Simulation summary

The (0001) surface of Na4CdP2 (R-3m) (ending in Na over P, from the bulk band edges) was studied in r²SCAN+rVV10, where its valence band maximum below the vacuum level equals 3.37 eV. Within DFT-HSE06, the (10-11) surface of corundum-type Mg4Ta2O9 (P-3c1) (ending in O (out of 3 O) over Mg (out of Mg2Ta), O (out of 3 O), 2 O (out of 3 O), MgTa (out of Mg2Ta), 2 O (out of 3 O) and Mg2Ta, from the bulk band edges) is found to have a valence band maximum below the vacuum level of 7.93 eV. Within r²SCAN+U, the (001) double perovskite Ca2MnWO6 surface (terminated by half a plane of Ca, with O, O, O, MnW, O, O, O, 2 Ca and O beneath, from the bulk band edges) is found to have a valence band maximum below the vacuum level of 3.28 eV. Within DFT-HSE06, the (110) surface of C12H12CdN12 (P-1) (ending in H over H and N, from the bulk band edges) is found to have a valence band maximum below the vacuum level of 7.08 eV. The (010) surface of PbZrO3 (Amm2) (ending in O over PbZrO, from the bulk band edges) was studied in DFT-r2SCAN, where its valence band maximum below the vacuum level equals 4.35 eV. Within DFT-r2SCAN, the (100) surface of alpha-CsHF2 (I4/mcm) (ending in F over CsH, from the bulk band edges) is found to have a valence band maximum below the vacuum level of 7.89 eV. the (01-12) ordered W0.5Mo0.5F3 surface (R-3) (terminated by 2 F, with WMo beneath, from the bulk band edges) was studied in r²SCAN+U, where its valence band maximum below the vacuum level equals 6.20 eV. Within r²SCAN+rVV10, the (11-20) surface of Cd4ZnTe5 (R3m) (ending in Cd4ZnTe5 over Cd4ZnTe5, from the bulk band edges) is found to have a valence band maximum below the vacuum level of 5.45 eV. The (10-12) surface of MgZnSe2 (P3m1) (ending in half a plane of Mg over Se, from the bulk band edges) was studied in DFT-HSE06, where its valence band maximum below the vacuum level equals 6.81 eV. The (01-12) surface of delafossite AgInO2 (R-3m) (ending in O over AgIn, from the bulk band edges) was studied in DFT-r2SCAN, where its valence band maximum below the vacuum level equals 5.63 eV. Within DFT-r2SCAN, the (001) Gd2IrO6 surface (P212121) (O-terminated, with O, O and Ir beneath, from the bulk band edges) is found to have a valence band maximum below the vacuum level of 6.66 eV. the (10-1) GaRuO4 surface (P21/c) (terminated by 2 O, with GaRu beneath, from the bulk band edges) was studied in DFT-r2SCAN, where its valence band maximum below the vacuum level equals 7.33 eV. Within DFT-HSE06, the (21-31) Y3ZrO6 surface (R-3) (O-terminated, with Zr beneath, from the bulk band edges) is found to have a valence band maximum below the vacuum level of 2.91 eV. Within r²SCAN+rVV10, the (001) ordered Mg0.2Cd0.8Te surface (I-4m2) (terminated by half a plane of Cd, with Te, Cd, Te and Mg beneath, from the bulk band edges) is found to have a valence band maximum below the vacuum level of 5.40 eV. Within DFT-r2SCAN, the (01-11) surface of SrGaGeH (P3m1) (ending in H over Ge, from the bulk band edges) is found to have a valence band maximum below the vacuum level of 4.10 eV. As measured, Cu2O (Pn-3m) has an ionisation energy of 5.4 eV. Within DFT-r2SCAN, the (110) Cu2O surface (Pn-3m) (terminated by half a plane of Cu, with CuO beneath, from the bulk band edges) is found to have a valence band maximum below the vacuum level of 4.61 eV. Within DFT-HSE06, the (111) Ba2CaPd3O6 surface (Fmmm) (O-terminated, with CaPdO beneath, from the bulk band edges) is found to have a valence band maximum below the vacuum level of 5.36 eV. The (210) surface of Sr6HfO8 (Fm-3m) (ending in O over Sr4O2, from the bulk band edges) was studied in DFT-r2SCAN, where its valence band maximum below the vacuum level equals 4.15 eV. Within DFT-HSE06, the (0001) hexagonal Gd2O3 surface (O-terminated, with Gd beneath, from the bulk band edges) is found to have a valence band maximum below the vacuum level of 6.95 eV. The (112) surface of Zr3GeO8 (I-42m) (ending in O over O and 2 O, from the bulk band edges) was studied in DFT-r2SCAN, where its valence band maximum below the vacuum level equals 7.45 eV. When CdS (P63mc) is measured, the ionisation energy is 7.21 eV. the (11-20) wurtzite CdS surface (P63mc) (CdS-terminated, with CdS beneath, from the bulk band edges) was studied in r²SCAN+rVV10, where its valence band maximum below the vacuum level equals 6.28 eV. the (10-11) 9R-BaMnO3 surface (BaO-terminated, with Ba beneath, from the bulk band edges) was studied in DFT-HSE06, where its valence band maximum below the vacuum level equals 4.71 eV. Within DFT-HSE06, the (110) surface of La3NbO7 (Cmcm) (ending in half a plane of O over 3 O, from the bulk band edges) is found to have a valence band maximum below the vacuum level of 6.93 eV. Within r²SCAN+U, the (010) MgFeF4 surface (Cmmm) (F-terminated, with MgFeF2 beneath, from the bulk band edges) is found to have a valence band maximum below the vacuum level of 6.16 eV. The (010) surface of CsP7 (Pbcm) (ending in P over 2 P, from the bulk band edges) was studied in DFT-HSE06, where its valence band maximum below the vacuum level equals 5.05 eV. In the lab, LaF3 (P-3c1) shows an ionisation energy of 11.7 eV (film, ultraviolet photoemission threshold). Within DFT-r2SCAN, the (0001) LaF3 surface (P63/mmc) (F-terminated, with LaF beneath, from the bulk band edges) is found to have a valence band maximum below the vacuum level of 8.90 eV. the (100) Tl2Cu(SeO4)2·6H2O Tutton's salt surface (terminated by 2 O, with Tl beneath, from the bulk band edges) was studied in DFT-HSE06, where its valence band maximum below the vacuum level equals 7.50 eV. the (01-12) Ca4PtO6 surface (R-3c) (terminated by half a plane of Ca, with O, O, Ca and PtO beneath, from the bulk band edges) was studied in DFT-HSE06, where its valence band maximum below the vacuum level equals 3.11 eV. Within DFT-HSE06, the (0001) surface of SbSiTe3 (R-3) (ending in 3 Te over Si, from the bulk band edges) is found to have a valence band maximum below the vacuum level of 4.84 eV. Within DFT-HSE06, the (10-10) SrZnNiF6 surface (P-31c) (terminated by Zn (out of ZnNi), with half a plane of F, half a plane of F, Ni (out of ZnNi) and Sr2F4 beneath, from the bulk band edges) is found to have a valence band maximum below the vacuum level of 8.01 eV. the (103) AgBS2 surface (I-42d) (terminated by half a plane of S, with Ag beneath, from the bulk band edges) was studied in DFT-r2SCAN, where its valence band maximum below the vacuum level equals 5.97 eV. Within DFT-r2SCAN, the (0001) ZnIrF6 surface (R-3) (terminated by half a plane of Zn, with 3 F beneath, from the bulk band edges) is found to have a valence band maximum below the vacuum level of 7.87 eV.